DFT results

We ran DFT (LDA) on a substitutional As impurity at the Ge site (AsGe) (next to 1 Ge and 3 Sn) in SnSiGe₂ in P3m1 (+2% equibiaxial strain parallel to (0001), As doping level 12.5%) and found that its lattice parameter a is 4.146 Å, its c-axis length is 6.667 Å, its mean dopant-site bond length (CN = 4) is 2.603 Å and its change in cell volume per atom is -0.538 %.
When the (111) surface of vacancy-ordered double perovskite Rb2TiCl6 in Fm-3m (17.1 Å film) is calculated with DFT-PBEsol, the VBM depth below vacuum is 6.63 eV.
When R8 silicon in R3̄ is calculated with GFN1-xTB (tight binding), the average volume per atom is 19.9 Å³ per atom. In experiments on Si (Fd-3m), the volume is 20.02 Å³/atom (298 K, diffraction).
We ran DFT-PBE on a substitutional Pt impurity at the Ru site (PtRu) (next to 4 Al, 4 Ru and 4 Ti) in Ti₂Ru₃Al₃ in P4̄m2 (1 of 12 replaced) and found that its lattice parameter a is 3.820 Å, its c-axis length is 8.057 Å, its mean dopant-site bond length (CN = 12) is 2.808 Å and its change in cell volume per atom is 0.457 %.
When a (100)-oriented KNi₂Se₂ surface in I4/mmm (5.8 Å thick) is calculated with DFT-r2SCAN (remark: doubtful: it includes the strain energy of another functional's geometry), the surface energy γ is 0.50 J m⁻².
We ran DFT-r2SCAN on the (11-20) surface of ZrVC2 in R-3m (9.3 Å film) and found that its average nearest-neighbor distance is 2.045 Å, its film thickness (nucleus to nucleus) is 7.930 Å and its shortest interatomic distance is 1.912 Å.
We ran DFT-PBE on HfZrCN in P3m1 and found that its electronic density of states near the Fermi level (within about 0.4 eV) is 0.307 states/eV per atom.
We ran DFT-PBEsol on a substitutional Pb impurity at the Sn site (PbSn) in Ni₃Sn in P6₃/mmc (1 of 6 replaced) and found that its lattice parameter a is 5.251 Å, its c-axis length is 4.204 Å, its mean dopant-site bond length (CN = 12) is 2.656 Å and its change in cell volume per atom is 1.000 %.
We ran DFT-PBE on thortveitite-type manganese pyrophosphate and found that its average volume per atom is 11.9 Å³ per atom. Experimentally, Mn2P2O7 (C2/m) has a volume of 11.45 Å³/atom (diffraction).
We ran DFT-PBEsol on a substitutional Zr impurity at the Lu site (ZrLu) in LuGaO₃ in P3m1 (with 25% zirconium and -3.6% equibiaxial strain parallel to (0001) in the ordered crystal's frame) and found that its lattice parameter a is 3.184 Å, its c-axis length is 7.207 Å, its mean dopant-site bond length (CN = 6) is 2.101 Å and its change in cell volume per atom is 6.729 %.
We ran PET-MAD-S 1.6 (machine-learned potential) on a neutral N vacancy in Ta3CN2 in P-6m2 (24-atom cell, from the pure elements) and found that its formation energy E_f is 4.10 eV.
When Al₃Ni in Pm3̄m is calculated with MACE-MPA-0 (machine-learned potential), the shear modulus (VRH average) is 33.66 GPa, the VRH Young's modulus is 92.14 GPa, the ΔH_mix from the Fm3̄m end members Ni and Al is -221.8 meV atom⁻¹, the VRH Poisson's ratio is 0.369, the polycrystalline longitudinal sound velocity is 6.202 km s⁻¹ and the shear sound speed (polycrystalline) is 2.829 km s⁻¹. Measurements on Al3Ni (Pnma) find a Young's modulus of 143 GPa.